Computed values

At the PBE+D3(BJ) level, MoReTe4 (P-6m2, No. 187) shows a magnetic moment per atom of 0.09 μ_B/atom. According to DFT-PBEsol, bcc elemental iron (Im-3m, No. 229) has a magnetic moment per atom of 2.20 μ_B/atom. As measured, Fe (Im-3m) has a saturation moment per atom of 2.22 μB (magnetization).